Zr4RhAl (I422) | r²SCAN | hyperbolic spectral bandwidth Δ(ħω): 0.00 eV | mean imaginary part of the interband dielectric function from 800 to 2500 nm: 62
MoNiP2 (P63/mmc) | r²SCAN | (ρλ)_max (worst transport axis): 21.2 ×10⁻¹⁶ Ω m²
Ca5In2As6 (Pbam) | r2SCAN+rVV10 shifted to the HSE06 gap | RI (long-wavelength limit): 3.18 | electronic contribution to the dielectric constant: 10.1 | index of refraction at 589 nm: 3.68 | birefringence Δn at long wavelengths: 0.292 | birefringence at a wavelength of 589 nm: 0.362 | direct absorption onset at α = 1 μm⁻¹: 1.46 eV
BaYS2 (R-3m) | r2SCAN+rVV10 | elastic stiffness C11: 119 GPa | elastic stiffness C12: 32.9 GPa | elastic stiffness C13: 53.8 GPa | elastic stiffness C33: 118 GPa | elastic stiffness C44: 61.0 GPa | elastic stiffness C14: 22.1 GPa
NiZrSnS3 (Cmcm) | r2SCAN+rVV10 | mean atoms-in-molecules (AIM) basin volume for Ni: 11.6 Å3 | mean atoms-in-molecules (AIM) basin volume for Zr: 12.3 Å3 | mean atoms-in-molecules (AIM) basin volume for Sn: 22.8 Å3 | mean atoms-in-molecules (AIM) basin volume for S: 23.3 Å3
C22H22CoN8O6S2 (P-1) | r2SCAN+rVV10 | electron effective mass at 8° from [1−11]: 22 m_0
CeNi5 (P6/mmm) | r²SCAN | formation energy: -0.30 eV per atom [lab value: formation enthalpy = -168 kJ/mol (by direct synthesis calorimetry)]
CuZnSe2 (Cm) | r²SCAN | optical reflectivity R at 450 nm: 10 % | optical reflectivity R at 550 nm: 5 % | optical reflectivity R at 633 nm: 22 % | optical reflectivity R at 650 nm: 30 %
Y2ZnPtO6 (P21/c) | r²SCAN | average electron effective mass: 1.90 m_0
FeBe5 (F-43m) | r²SCAN | small-sphere absorption in water over the 400–700 nm range: 14 μm²/μm³ | small-sphere absorption in water over the 700–1350 nm range: 5.5 μm²/μm³
La3Ni2Sn2 (Immm) | r²SCAN | mean imaginary part of the interband dielectric function from 800 to 2500 nm: 29
NaCaAsO4 (Pnma) | r²SCAN | Na-site V_zz: 1.03 ×10²¹ V/m² | asymmetry parameter η of the Na EFG tensor: 0.61 | unsigned quadrupole coupling constant (QCC) of Na: 2.59 MHz | position of the highest-frequency peak in the sodium NQR spectrum: 1.38 MHz | Ca-site V_zz: 2.91 ×10²¹ V/m² | asymmetry parameter η of the Ca EFG tensor: 0.04
La2PtP2 (P63/mmc) | r²SCAN | real part of the dielectric constant at a wavelength of 633 nm: 7.7 | imaginary permittivity ε″ at 633 nm: 11
MgTi4InC2 (P-6m2) | r²SCAN | (ρλ)_max (worst transport axis): 66.2 ×10⁻¹⁶ Ω m²
Rh2GeSi (P21/m) | r²SCAN (remark: metallic, and in good metals electrons carry most of the heat) | Pugh ratio (K/G): 2.32 | P-wave velocity V_P: 5.77 km/s | shear sound velocity: 3.02 km/s | average sound velocity: 3.37 km/s | T_D: 413 K | κ_min: 1.1 W m-1 K-1
RbLiPbF6 (P-31c) | r2SCAN shifted to the HSE06 gap | RI (long-wavelength limit): 1.45 | electronic contribution to the dielectric constant: 2.11 | index of refraction at 589 nm: 1.47 | birefringence Δn at long wavelengths: 0.016 | birefringence at a wavelength of 589 nm: 0.017 | Abbe no.: 48